Computed values

Within PBEsol, Al4CuIr (I422, No. 97) is found to have a density of states within about 0.4 eV of the Fermi level of 0.419 states/eV per atom.
MnAuSb (F-43m) was studied in revPBE (remark: not the ground state), where its density of states within about 0.4 eV of the Fermi level equals 0.452 states/eV per atom, its spin polarisation near the Fermi level equals -29.97 % and its largest spin moment on one atom equals 4.119 μB. Measurements on it find an ordered moment of 4.2 μB (for Mn).
Within PBEsol, an As dopant on a P site (As_P) in FeLiP (P4/nmm, No. 129) (1 in 8) (remark: doubtful) is found to have a density of states within about 0.4 eV of the Fermi level of 0.499 states/eV per atom.
Within PBE, an O dopant on a N site (O_N) (next to 2 Mo and 4 Ta) in MoTaN2 (Pmm2, No. 25) (25% O) is found to have a density of states within about 0.4 eV of the Fermi level of 0.531 states/eV per atom.